Computed values

When TaB17N18 in Cm is calculated with HSE06+D3, the maximum atomic magnetic moment μ_max is 0.43 Bohr magnetons and the saturation magnetic polarisation Js is 0.00 T.
When SrCa2SnTe4 in Pmm2 is calculated with DFT (r2SCAN), the E_form is -1.51 eV per atom.
We ran r2SCAN+rVV10 on CsSi (cesium silicide) in #137 and found that its E_form is -0.18 eV per atom.
When RuP2O6 in C2/c is calculated with r2SCAN+rVV10, the mass per unit volume is 4.05 g cm⁻³, the energy above the convex hull of competing phases is 92 meV per atom and the cohesive energy is 5.29 eV per atom.
We ran DFT (r2SCAN) on AlCuP4Si2 in #7 and found that its volume is 18.4 Å³ per atom.
We ran r2SCAN+rVV10 on In3GaO6 (indium gallium oxide) in #206 and found that its E_form is -1.93 eV per atom.
We ran DFT (r2SCAN) on a PdSbSe(100) slab in #198 and found that its surface energy per unit area is 0.48 J m-2.
When a Co2PSi(210) slab in #14 (treated as non-magnetic) is calculated with DFT (r2SCAN), the electron work function is 4.92 eV.
We ran DFT (r2SCAN) on Cu21Mn3Si3O12(PO4)5 in P3 and found that its mass per unit volume is 5.00 g cm⁻³, its energy above the convex hull of competing phases is 140 meV per atom and its cohesive energy is 4.75 eV per atom.
We ran r2SCAN+rVV10 on Bi4O32TlV5W4 in #1 and found that its volume is 12.6 Å³ per atom.
When In6Se7 (indium selenide) in #11 is calculated with r2SCAN+rVV10, the volume is 25.7 Å³ per atom. When In6Se7 (P21) is measured, the volume is 25.55 Å³/atom (diffraction).
When In9PSn7Te15 in #166 is calculated with r2SCAN+rVV10, the mass per unit volume is 6.61 g cm⁻³, the energy above the convex hull of competing phases is 62 meV per atom, the cohesive energy is 3.09 eV per atom and the electronic DOS g(EF) is 0.40 per eV per atom.
We ran r2SCANh on Ga15In16P31Si2 in #6 (treated as non-magnetic) and found that its mass per unit volume is 4.44 g cm⁻³.
We ran r2SCAN+rVV10 on Sr4O3 (strontium oxide) in #221 and found that its total magnetic moment per atom is 0.00 μB per atom.
We ran DFT (r2SCAN) on the (130) face of Sr3Cu2Ge3 (strontium copper germanide) in #63 and found that its surface energy per unit area is 0.72 J m-2.
We ran DFT (r2SCAN) on LiAgRe2O8 (lithium silver rhenium oxide) in #82 and found that its volume is 13.3 Å³ per atom.
We ran r2SCANh on Al4C36Si33 in #1 and found that its total magnetic moment per atom is 0.00 μB per atom.
We ran DFT (r2SCAN) on BaPtO3 (barium platinum oxide) in #61 and found that its volume is 15.5 Å³ per atom.
When Ga4AlN5 (gallium aluminum nitride) in #119 is calculated with hybrid DFT (HSE06), the calculated minimum direct band gap is 3.45 eV and the calculated Eg (with SOC) is 3.44 eV. As measured, Al0.2Ga0.8N (alloy, P63mc) has a band gap of 3.81 eV (film, photoluminescence peak). As measured, Al0.2Ga0.8N (alloy, wurtzite, P63mc) has a band gap of 3.88 eV (film, 295 K, optical transmission).
We ran DD-r2SCANH with spin-orbit coupling on Pb2Lu2O7 in Fd-3m and found that its excess of the smallest direct bandgap over the fundamental bandgap at the DD-r2SCANH level is 0.00 eV.
We ran hybrid DFT (HSE06) on alpha-AgO4S in #15 and found that its calculated E_gap is 1.86 eV.
When Al2AsSb in #122 is calculated with r2SCAN+rVV10, the effective static dielectric constant seen by a point charge is 11.0.
When intermetallic K2MgSn in #11 (temperature: 300) is calculated with Boltzmann equation in r2SCAN, the average lattice thermal conductivity at 300 K from the Boltzmann transport equation with r2SCAN is 0.92 W/(m K), the smallest eigenvalue of the κL tensor at 300 K (r2SCAN-BTE) is 0.56 W/(m K), the κL,max/κL,min at 300 K (r2SCAN, BTE) is 2.74, the average phonon linewidth-to-frequency ratio at 300 K from the Boltzmann transport equation with r2SCAN is 4.90 % and the off-diagonal share of the lattice thermal conductivity at 300 K from r2SCAN Boltzmann transport is 15.00 %.
We ran DFT (r2SCAN) on the (103) surface of CoScCrO4 in P4122 (remark: may be polar) and found that its surface energy per unit area is 1.70 J m-2.